DFT results

Q: What does DFT-PBEsol give for La substituting for Sr in SrGa2Al2 [C2/m] (25% La)?
A: The density of states within about 0.4 eV of the Fermi level is 0.307 states/eV per atom.

Task: estimate the optB88-vdW result for a sheet of TiS2 [P-3m1] (5 layers).
Answer: cleavage energy 0.48 J/m²

Task: estimate the DFT-PBEsol result for KCl.
Answer: lattice constant a 6.244 Å, density 2.034 g/cm³, mean distance to the nearest neighbour 3.122 Å and mean distance from Cl to its 6 nearest neighbours 3.122 Å
Experimentally, it has a = 6.293 Å (sylvite) and a density of 1.99 g/cm³ (sylvite, specific gravity).

Task: estimate the HSE06@PBE result for the Al2O3 (11-20) surface [R3m] (9.1 Å film).
Answer: calculated band gap 5.11 eV
Experiment gives bulk Al2O3 (phase not stated) a band gap of 8.8 eV.

Task: estimate the PET-OMAD-S (machine-learned potential) result for the MoGe (0 0 1) surface [P2_13] (4.9 Å film).
Answer: surface energy 1.78 J/m²

Task: estimate the HSE06@PBE result for a nanosheet of PtSTe (remark: doubtful).
Answer: ionization potential 6.57 eV

Task: estimate the DFT-PBEsol result for the Pt3Hg (1 1 1) surface [Pm-3m] (9.3 Å film).
Answer: density of states within about 0.2 eV of the Fermi level 1.055 states/eV per atom

Q: What does DFT-r2SCAN give for a slab model of the (11-20) surface of ScB2 (about 8 Å thick, with Zr for the outermost Sc)?
A: The work function is 3.86 eV.

Task: estimate the DFT-PBEsol result for a substitutional Al dopant (Al_Si) in Si (1 in 32).
Answer: substitution energy 0.88 eV

Q: What does DFT-r2SCAN give for neutral antisite Si on the Nb sublattice (Si_Nb) in NbSiC2 [P6_3mc] (32-atom cell, from the pure elements)?
A: The defect formation energy is -0.11 eV.

Q: What does DFT-PBEsol give for Pb2TiRuO6 [I4/m]?
A: The density of states within about 0.4 eV of the Fermi level is 0.326 states/eV per atom, the spin polarisation near the Fermi level is -33.79 % and the largest spin moment on one atom is 1.310 μB.

Task: estimate the DFT-HSE06 result for a nanosheet of gray As (2 layers).
Answer: electron affinity 3.93 eV

Q: What does SCAN give for WO3 [P4/nmm]?
A: The calculated widest gap near the Fermi level is 0.882 eV and the calculated gap between filled and empty levels is 0.882 eV.
When WO3 (P21/c) is measured, the band gap is 2.8 eV (approximate).

Q: What does DFT-PBEsol give for the (110) surface of alpha-Sn [Fd-3m] (9.3 Å film, hydrogen-capped)?
A: The electron affinity is 3.98 eV.

Q: What does HSE06@PBE give for the LiC (1 0 0) surface [Immm] (10.9 Å film)?
A: The ionization potential is 6.91 eV.

Task: estimate the optB88-vdW result for a slab model of the (001) surface of KI (about 11 Å thick, with Rb for the outermost K).
Answer: calculated smallest direct gap 4.140 eV

Q: What does PW91 give for the (11-20) surface of InGaAlSb3 [P3m1] (8.9 Å film)?
A: The ionization potential is 4.71 eV.

Q: What does DFT-PBE give for neutral antisite N on the As sublattice (N_As) in Ga3AlN3As [P3m1] (32-atom cell, from the pure elements)?
A: The defect formation energy is -1.35 eV.

Q: What does DFT-PBEsol give for Pb2Sb3AsO12 [P312]?
A: The energy of formation is -1.42 eV per atom.

Q: What does DFT-PBEsol give for Sn2Sb2SeTe4 [Cm]?
A: The volume is 31.3 Å³ per atom.

Task: estimate the rev-vdW-DF2 result for a nanosheet of C [R-3m] (2 layers).
Answer: cleavage energy 0.39 J/m²

Task: estimate the PET-MAD-S 1.6+D3(BJ) (machine-learned potential) result for In3GaSe4 [P1] (remark: doubtful: it relaxed to a cell whose proportions differ from the given one's by over 8%).
Answer: energy of formation -0.62 eV per atom

Task: estimate the RPBE result for α-TiNBr.
Answer: calculated smallest direct gap 0.613 eV

Task: estimate the DFT-HSE06 result for the sphalerite-type CdSe (1 1 0) surface (13.1 Å film).
Answer: calculated smallest direct gap 1.997 eV
When bulk CdSe (zincblende, F-43m) is measured, the band gap is 1.7 eV (300 K).

Task: estimate the DFT-PBEsol result for BaGe5 [Imma].
Answer: lattice constant a 4.859 Å, lattice constant b 8.266 Å and lattice constant c 13.58 Å
In experiments on it, a = 4.873, b = 8.342, c = 13.72 Å (293 K, diffraction, on the paper's own axes).

Task: estimate the DFT-PBEsol result for a neutral Ga interstitial (Ga_i) in ordered Ga0.2Al0.8Sb [R3m] (40-atom cell, from the pure elements).
Answer: defect formation energy 1.45 eV

Q: What does DFT-PBEsol give for Fe2PtNi9 [Cmmm]?
A: The lattice constant a is 5.003 Å, the lattice constant b is 15.00 Å and the lattice constant c is 3.508 Å.

Q: What does rev-vdW-DF2 give for Fe substituting for W (site 2 of 4) in W4SeTe7 [P3m1] (1 in 12)?
A: The net spin moment of the cell is 1.998 μB and the largest spin moment on one atom is 1.539 μB.

Q: What does DFT-PBEsol give for the In3P2Sb (0 1 0) surface [Imm2] (13.1 Å film) (remark: doubtful: it includes the strain energy of another functional's geometry)?
A: The surface energy is 0.65 J/m².

Q: What does RPBE give for the ZnO (1 1 0) surface [F-43m] (4.9 Å film)?
A: The electron affinity is 4.15 eV.
When ZnO (wurtzite, P63mc) is measured, the electron affinity is 4.35 eV.

Task: estimate the revTPSS result for the ordered AlP0.25As0.5Sb0.25 (11-20) surface [R3m] (6.1 Å film).
Answer: electron affinity 5.06 eV

Task: estimate the DFT-PBEsol result for the HfWVC3 (11-20) surface [P3m1] (9.4 Å film) (remark: doubtful: it includes the strain energy of another functional's geometry).
Answer: surface energy 3.19 J/m²